Calculated properties

As measured, CuCl (F-43m) has a volume of 19.90 Å³/atom (diffraction).
Q: What does r2SCAN give for zinc blende copper monochloride in F-43m?
A: The V/N is 19.2 Å³ per atom.

Q: What does PET-MAD-S 1.6 (machine-learned potential) give for Hg2SnSe2Te in P3m1 (at 1.5 GPa)?
A: The V/N is 25.6 Å³ per atom.